DFT results

lithium chloride (P63mc, hexagonal), +0.8% uniaxial strain along [0001] | DFT-PBE | mean transverse strain -0.236 %
MgCdIn4S8 (F-43m, cubic) | PET-OMAD-S (machine-learned potential) | bulk modulus 68 GPa
KLiTe (P4/nmm), +1.5% biaxial strain in the (001) plane | HSEsol | theoretical smallest direct gap 3.245 eV
CsCl-type rubidium bromide | MACE-MPA-0 (machine-learned potential) | volume 36.7 Å³/atom; vs expt.: RbBr (Fm-3m): volume = 40.65 Å³/atom (diffraction)
YAlN2 (I41/amd, tetragonal) | DFT-PBEsol | volume 11.7 Å³/atom
FeCoNi2B4 (Pm, monoclinic) | DFT (LDA) | lattice constant a 3.854 Å | lattice constant b 2.977 Å | lattice constant c 5.225 Å | density 7.628 g/cm³ | mean distance to the nearest neighbour 1.931 Å | β of the conventional cell 90.14 °
YSc4GaN6 (Cmmm, orthorhombic) | HSE03 | theoretical smallest direct gap 1.235 eV
ZrHf3Si4 (Pmm2, orthorhombic), on the lattice of ZrTi3Si4 | DFT-PBEsol | density of states within about 0.2 eV of the Fermi level 0.397 states/eV per atom
Li8Se3O (Pm-3m) | DFT-PBE (remark: without LO-TO splitting) | highest zone-center phonon frequency 531 cm-1
NiAs-type chromium monotelluride | DFT-PBEsol | volume 20.9 Å³/atom; vs expt.: volume = 21.31 Å³/atom (diffraction)
Hf2VC3 (P21/m, monoclinic) | DFT-PBEsol | volume 11.1 Å³/atom
WZrS2Se2 (P3m1, trigonal) | PET-OMat-S (machine-learned potential) (remark: doubtful: it includes the strain energy of another functional's geometry) | formation energy -0.90 eV/atom
YAlO3 (R-3c), at 4 GPa | DFT (LDA) (remark: doubtful: it includes the strain energy of another functional's geometry) | enthalpy relative to the R32 structure -260.6 meV/atom
Al2NiCu (Fm-3m) | DFT-PBE | density of states within about 0.2 eV of the Fermi level 0.234 states/eV per atom | mean Fermi velocity 10.09 10⁵ m/s | Drude plasma energy (mean over directions) 7.116 eV | resistivity times mean free path, ρλ (mean over directions) 9.898 10⁻¹⁶ Ω m²
CsFe4O5F (C2/m, monoclinic) | DFT (r2SCAN) | largest spin moment on one atom 3.850 μB
GaAl2Sb3 (I-4m2), +1% uniaxial strain along [001] | DFT-PBE | hole mass (harmonic mean over directions) 0.126 m_e | energy relative to the unstrained cell 0.533 meV/atom | uniaxial stress, positive in tension 0.564 GPa
AuCu3-type ScIn3 | vdW-DF-cx | density of states within about 0.2 eV of the Fermi level 0.476 states/eV per atom | mean Fermi velocity 6.513 10⁵ m/s | shear modulus (Hill average) 26.08 GPa | Young's modulus (Hill average) 68.68 GPa | elastic constant C11 97.08 GPa | elastic constant C12 45.02 GPa
LiCdB2 (P-6m2), at 6 GPa | DFT-PBE | lattice constant a 4.100 Å | lattice constant c 3.217 Å | density 4.998 g/cm³ | mean distance to the nearest neighbour 1.988 Å | mean distance from the Cd site to its 3 nearest neighbours 2.367 Å
HfNb5N6 (P-6m2, hexagonal) | DFT-PBEsol | formation energy -1.42 eV/atom
Al4SbPAs2 (Pm), -2% biaxial strain in the (001) plane | GFN1-xTB (tight binding) | energy relative to the unstrained cell 7.184 meV/atom | mean in-plane stress, positive in tension -2.681 GPa
titanium monosilicide (Cmmm, orthorhombic), +1.5% biaxial strain in the (001) plane | PET-OMat-S (machine-learned potential) (remark: without LO-TO splitting) | highest zone-center phonon frequency 365 cm-1
SnTiC2 (R-3m, rhombohedral), at 6 GPa | DFT (r2SCAN) | density of states within about 0.2 eV of the Fermi level 0.161 states/eV per atom | mean Fermi velocity 5.045 10⁵ m/s
WVO4 (Cmmm, orthorhombic), spins alternating (010) planes | DFT (r2SCAN) | density of states within about 0.4 eV of the Fermi level 0.394 states/eV per atom | largest spin moment on one atom 1.417 μB
Zn2CdSe3 (Cmc21) | rSCAN (remark: doubtful: it includes the strain energy of another functional's geometry) | formation energy -0.81 eV/atom